Simulation summary

crystal, symmetry, system, method, remark, result, expt.
trigonal Sb₄S₃Se₂Te, No. 156, -, rev-vdW-DF2, -, CBM effective mass 0.20 m₀, -
rhombohedral strontium cobalt nickel oxide SrCoNi₃O₈, No. 166, -, HSE, -, atomic volume 12.2 A^3/atom, -
rhombohedral Ru-Cu-Al compound RuCu₃Al₃, No. 160, uniaxial [112̄0] strain of +2%, optPBE-vdW, -, average DOS within approximately ±0.2 eV of the Fermi level 0.529 states/eV per atom, -
VFeAs2, Pmc21, -, r²SCAN, -, compression modulus 121 GPa, -
tetragonal potassium strontium arsenide KSrAs, No. 129, in the KSrSb lattice, AM05, -, calculated bandgap 0.60 eV, -
tetragonal LaRu₂GeSi, No. 107, -, MVS, -, average DOS within approximately ±0.2 eV of the Fermi level 0.422 states/eV per atom, -
tetragonal zirconium chromium sulfide Zr₄CrS₄, No. 87, -, optPBE-vdW, -, E_f -1.31 eV per atom, -
tetragonal Au₂GaAsSe₄, No. 82, -, AM05, doubtful: the gap is so narrow that the bands may be inverted, CBM effective mass 0.23 m₀, -
orthorhombic Mn-Fe-Ni compound MnFe₂Ni₅, No. 65, -, MACE-MPA-0 (machine-learned potential), -, minimum optical phonon frequency ω_min at the Γ point (imaginary modes negative) 127.3 cm⁻¹, -
orthorhombic Ag₂ZrSSe₂, No. 36, -, PET-OMAD-S (machine-learned potential), -, atomic volume 24.2 A^3/atom, -
Ga2AlB2P5, R3m, -, TM, doubtful: it includes the strain energy of another functional's geometry, E_f -0.17 eV per atom, -
cubic vanadium palladium nitride V₃PdN, No. 221, -, HSE, -, E_f -0.67 eV per atom, -
monoclinic zirconium palladium platinum germanide Zr₄PdPt₃Ge₄, No. 6, -, LDA (VWN), "doubtful: the average over energy may be far from the value at the Fermi level itself, and can even change the other way", average DOS within approximately ±0.4 eV of the Fermi level 0.309 states/eV per atom, -
trigonal iridium silicide Ir₃Si₂, No. 164, (0001) in-plane biaxial strain of -2%, GGA-PBEsol, -, average DOS within approximately ±0.2 eV of the Fermi level 0.204 states/eV per atom; total energy per atom referenced to zero strain 12.86 meV atom⁻¹; ⟨σ_∥⟩ (tension positive) -7.091 GPa, -
tetragonal Ti-Pd compound Ti₅Pd₂, No. 139, -, GGA-PBEsol, -, atomic volume 15.8 A^3/atom, -
Ca5PdAg4, P4/mmm, -, DFT-LDA, without LO-TO splitting, highest Γ-point phonon frequency 233 cm⁻¹, -
orthorhombic Ba-Zn-Ag-In compound Ba₆Zn₂AgIn₃, No. 71, -, r²SCAN, -, calculated bandgap 0.00 eV, -
hexagonal Mg-Pd-Ga-Al compound Mg₃PdGa₂Al₃, No. 189, -, optB88-vdW, -, atomic volume 18.5 A^3/atom, -
rhombohedral yttrium bismuth oxide Y₃BiO₆, No. 148, -, r²SCAN, doubtful, directional harmonic mean hole mass ⟨1/m_h*⟩⁻¹ 2.315 m₀, -
monoclinic calcium mercury arsenide CaHgAs, No. 12, -, HSE, -, mean Hg-site bond distance (CN = 4) 2.814 Å, -
monoclinic CH₆N₄O₄, No. 14, under 6 GPa, r2SCAN+D3(BJ), -, atomic volume 7.2 A^3/atom, "CH6N4O4 (P21/c) at ambient pressure: volume = 9.09 Å³/atom (296 K, diffraction)"
Sr3V2O8, R-3m, +2% biaxial strain in the (10-10) plane, HSE, -, strain perpendicular to the (101̄0) plane -1.882 %, -
tetragonal barium lutetium selenide Ba₃Lu₂Se₆, No. 139, -, HSE, -, calculated lowest direct bandgap 2.034 eV; 50th-percentile optical transition energy 6.227 eV, -
tetragonal Ti₂SiGeO₈, No. 119, -, GGA-PBEsol, -, elastic modulus C13 170.6 GPa; elastic modulus C33 407.7 GPa; elastic modulus C44 95.14 GPa; ν_VRH 0.323; polycrystalline longitudinal sound velocity 8.852 km s⁻¹; shear sound speed (polycrystalline) 4.526 km s⁻¹, -